When Fe3CoMnNi (P4mm) is calculated with PBEsol+SOC, the density of states within about 0.2 eV of the Fermi level is 1.358 states/eV per atom, the largest spin moment on one atom is 2.712 μB and the largest orbital moment on one atom, in size is 0.067 μB.
When silica (SiO2) (C2/m) is calculated with HSE06, the calculated smallest direct gap is 8.053 eV. Experimentally, SiO2 (P42/mnm) has an optical gap of 8.75 eV (single crystal, 290 K, optical absorption threshold).
We ran HSE06+D3(BJ) on C16H14IN3S2 (P1) (at 3 gigapascals) and found that its calculated smallest direct gap is 3.516 eV.
When C12H14Ru (P212121) (at 1.5 gigapascals) is calculated with HISS, the calculated smallest direct gap is 4.383 eV.
We ran r2SCAN+rVV10 on C16H11ClO (P1) (+0.75% uniaxial strain along [010]) and found that its hole mass (harmonic mean over directions) is 2.584 m_e, its energy relative to the unstrained cell is 0.013 meV/atom and its uniaxial stress, positive in tension is 0.073 GPa.
When CsCl-type calcium selenide is calculated with DD-RSH-CAM, the calculated smallest direct gap is 1.745 eV. Measurements on CaSe (NaCl structure, Fm-3m) find a smallest direct gap of 4.9 eV (2 K, at X).
When CrCs2OBr5 (I4mm) is calculated with r2SCAN, the net magnetic moment is 0.11 μB per atom.
We ran PBEsol on BiAs3Se6 (P21/m) (+1.5% biaxial strain in the (001) plane, other dimensions held) and found that its mean electron effective mass is 0.15 electron masses.